First-principles data

When LuHBrI (P6<sub>3</sub>mc) is calculated with HSE06+D3, the theoretical band gap is 4.14 eV.
We ran mBEEF on Ga<sub>3</sub>PNSb (Cm) (remark: doubtful: it includes the strain energy of another functional's geometry) and found that its energy of mixing from Ga3P2Sb and Ga3N2Sb in the Cm structure is 162.4 meV/atom.
We ran r²SCAN on SrCrF<sub>6</sub> (R-3m) and found that its net moment is 0.25 μB per atom.
We ran GGA-PBEsol on BaNiAs<sub>2</sub> (Cmcm) and found that its bulk modulus is 78 GPa.
We ran HSE on BaAsH (R3m) and found that its theoretical smallest direct gap is 1.897 eV.
We ran optB88-vdW on Cd<sub>2</sub>MgBeS<sub>2</sub>Se<sub>2</sub> (Pm) and found that its theoretical band gap is 1.72 eV.
We ran PBE0 on Ga5As4Sb (R3m) (at 6 GPa) and found that its theoretical smallest direct gap is 1.540 eV.
We ran PET-OMAD-S (machine-learned potential) on MgCd<sub>4</sub>Te<sub>5</sub> (I-4m2) and found that its bulk modulus is 39 GPa.
We ran r²SCAN on ZrTaNbRu<sub>3</sub> (P4mm) and found that its theoretical band gap is 0.00 eV.
We ran DFT-LDA on ZnO (P6<sub>3</sub>/m) (remark: doubtful: it includes the strain energy of another functional's geometry) and found that its energy of formation is -1.57 eV per atom. When ZnO (P63mc) is measured, the formation enthalpy is -350.46 kJ/mol (single crystal, 298.15 K, calorimetry).
When HfGa<sub>5</sub> (Cmmm) is calculated with DFT-LDA, the density of states within about 0.2 eV of the Fermi level is 0.445 states/eV per atom.
When AlPO<sub>4</sub> (P2<sub>1</sub>) is calculated with HSE, the volume is 16.0 Å³ per atom. In experiments on AlPO4 (P3221), the volume is 12.88 Å³/atom (298 K, diffraction).
When Sb₂SSeTe (P2₁/m, no. 11) (+2% equibiaxial strain in (010)) is calculated with vdW-DF-cx, the theoretical smallest direct gap is 0.384 eV.
When Ba<sub>4</sub>O<sub>3</sub> (P-43m) is calculated with GGA-PBEsol, the energy of formation is -2.16 eV per atom.
When Ca<sub>2</sub>Rh<sub>2</sub>Zn (Immm) is calculated with PET-OMAD-S (machine-learned potential), the bulk modulus is 82 GPa.
When Hf3SSe4Te (P3m1) is calculated with LAK, the density of states within about 0.2 eV of the Fermi level is 0.141 states/eV per atom.